Computed values

With HSE06, we obtain for Ag2S3 in C2/c a magnetization M of 0.00 μB/atom.
Calculations on Ti3V2Mn3 in R3m with r2SCAN (remark: the magnetic order is undecided) yield a magnetization M of 0.00 μB/atom.
Calculations on NaTl2InF6 in Fm-3m with r2SCAN yield a magnetization M of 0.00 μB/atom.
With r2SCAN, we obtain for Rb3YF6 in I4/mmm a magnetization M of 0.00 μB/atom.
With r2SCAN, we obtain for Mg2Co5GeB2 in P4/mbm (remark: the magnetic order is undecided) a magnetization M of 0.00 μB/atom.
Calculations on Nb3Co2Si in Fd-3m with r2SCAN yield a magnetization M of 0.40 μB/atom.
When MnSnTeO6 (P321) is measured, the saturation moment per atom is 0.5444 μB (chiral trigonal, MnSb2O6 type, powder, 2.5 K, pulsed-field magnetisation). With r²SCAN+U, we obtain for MnSnTeO6 in P321 (remark: the magnetic order is undecided) a magnetization M of 0.19 μB/atom.
With r2SCAN, we obtain for ordered inverse spinel Zn2TiO4 a magnetization M of 0.00 μB/atom.
Calculations on AlVO3 in R3c with r²SCAN+U yield a magnetization M of 0.40 μB/atom.
Calculations on HfTi2Sb in P42/mmc with PBEsol yield a magnetization M of 0.00 μB/atom.
Calculations on Y3Rh in Pnma with r2SCAN yield a magnetization M of 0.13 μB/atom.
Calculations on Ca4Co2NiC5 in C2/m with r2SCAN (remark: the magnetic order is undecided) yield a magnetization M of 0.07 μB/atom.